Formula & Symmetry & Case & lab value & Theory & Remark & Result \\
\hline
Mg6S5Se(010) slab & C2/m & 5.5 Å thick film & - & WC & doubtful: it includes the strain energy of another functional's geometry & surface energy 1.19 J/m² \\
W3Mo2S5Se5 & Cm & nanosheet, 2-layer & - & r2SCAN+D3(BJ)-ATM & - & hole mass (harmonic mean over directions) 1.202 m_e \\
orthorhombic YAlO3(001) slab & - & 7.7 Å thick film & - & r²SCAN & - & calculated band gap 4.06 eV \\
CaLa6Te8 & I4/mmm & Ca_{i}⁰, 30-atom supercell & - & r2SCAN+SOC & - & density of states within about 0.4 eV of the Fermi level 0.526 states/eV per atom \\
KFeAgF6 & C2 & - & - & GGA-PBEsol & - & energy of formation -1.97 eV per atom \\
BaPb2F5I & P4/nmm & - & - & GGA-PBEsol & - & volume 19.7 Å³ per atom \\
Ba7Al13 & P-3m1 & Hg_{Al} (11-fold site), 1 out of 26 & - & optPBE-vdW & doubtful: it includes the strain energy of another functional's geometry & substitution energy 0.05 eV \\
W4Ni3 & Cm & (010) surface, 4.0 Å film & - & r²SCAN & doubtful: the cell's symmetry or starting geometry may have kept it from a lower structure & density of states within about 0.2 eV of the Fermi level 1.200 states/eV per atom \\
Ba2YOsO6 & Fm-3m & Zr substituting for Y, 1 in 4 & - & revPBE0 & not the ground state; doubtful: differences from other cells or methods may come from unequal k-meshes, smearings or other settings & largest spin moment on one atom 1.934 μB \\
LaYAlGa & I-4m2 & - & - & GGA-PBEsol & - & density of states within about 0.4 eV of the Fermi level 0.494 states/eV per atom; energy of mixing from LaYAl2 and LaYGa2 in the Fm-3m structure 10.56 meV/atom \\
BiTaO4 & P-1 & - & band gap = 3.06 eV (powder, UV-vis diffuse reflectance) & GGA-PBEsol & - & calculated widest gap near the Fermi level 2.846 eV; calculated gap between filled and empty levels 2.846 eV \\
ZrCu3 & P63/mmc & (0001) surface, 8.4 Å film & - & r2SCAN+SOC & - & calculated band gap 0.00 eV \\
rock-salt TaC & - & - & - & optPBE-vdW & - & density of states within about 0.4 eV of the Fermi level 0.317 states/eV per atom \\
IrB2(100) slab & Pmmn & 7.8 Å thick film & - & r²SCAN & - & work function 5.24 eV \\
Nb5Pt4Cu(110) slab & P4/mmm & 5.9 Å thick film & - & r²SCAN & - & calculated band gap 0.00 eV \\
Hf2VPtN & P4/mmm & Hf_{V}⁰, 30-atom supercell, elemental reference states & - & TM & doubtful: it includes the strain energy of another functional's geometry & defect formation energy 0.24 eV \\
Sc2Te3(010) slab & P21/m & 10.1 Å thick film & - & HSE & - & surface energy 0.58 J/m² \\
Ti2Nb3N5(110) slab & I4/mmm & 8.6 Å thick film & - & r²SCAN & - & mean distance to the nearest neighbour 2.112 Å; distance between the film's outermost nuclei 6.955 Å; shortest distance between two atoms 1.997 Å \\
cubic perovskite SrSiO3 & - & Ca_{Sr}, 1 out of 8 & - & r2SCAN+D3(BJ)-ATM & - & substitution energy -0.36 eV \\
As2S3 & C2 & - & As2S3 (P21/c): volume = 23.14 Å³/atom (diffraction) & SevenNet-l3i5+D3(BJ) (machine-learned potential) & - & volume 22.4 Å³ per atom \\
TiSiO4 & - & thin (010)-oriented layer, ≈9-Å-thick layer with the outermost O substituted by Se, indices in the ordered crystal's lattice basis & - & HISS & doubtful: this k-mesh is coarse for a metal & work function 5.44 eV \\
Mg3Ag4Al & I4/mmm & Ca substituting for Mg (14-fold site), 1 in 15 & - & r2SCAN+SOC & - & density of states within about 0.4 eV of the Fermi level 0.241 states/eV per atom \\
VFe6Ir & P4/mmm & neutral Fe-on-V antisite, 32-atom cell, from the pure elements & - & GGA-PBEsol & doubtful & defect formation energy 0.44 eV \\
Rh4PtAl5 & P4/mmm & (110) surface, 8.3 Å film & - & HSE & - & calculated band gap 0.00 eV \\
NiCuSn2(11-20) slab & P-3m1 & 8.0 Å thick film & - & LDA & doubtful: it includes the strain energy of another functional's geometry & surface energy 1.37 J/m² \\
Fe2PdNi(100) slab & I4/mmm & 5.4 Å thick film & - & HSEsol & - & largest spin moment on one atom 3.411 μB \\
Ta5Ru & P4/mmm & - & - & r²SCAN & - & lattice constant a 3.222 Å; lattice constant c 9.923 Å \\
Cu2PSe4(101) slab & I-42m & 14.5 Å thick film & - & r2SCAN+SOC & - & calculated band gap 0.00 eV \\
BaYb2NiO5 & Immm & - & - & GGA-PBEsol & 4f moments left out & density of states within about 0.4 eV of the Fermi level 0.244 states/eV per atom; spin polarisation near the Fermi level -56.24 %; largest spin moment on one atom 0.880 μB \\
TiTa(101) slab & P4/mmm & 10.3 Å thick film & - & r²SCAN & - & work function 3.43 eV \\
Sc3Ru2Cu & P4/mmm & - & - & vdW-DF-C09 & doubtful: it includes the strain energy of another functional's geometry & energy of formation -0.52 eV per atom \\
Zn3Al2Sn3N8 & Pm & Pb_{Sn} (site 1 of 3), 1 out of 6 & - & HSE & - & substitution energy 2.08 eV \\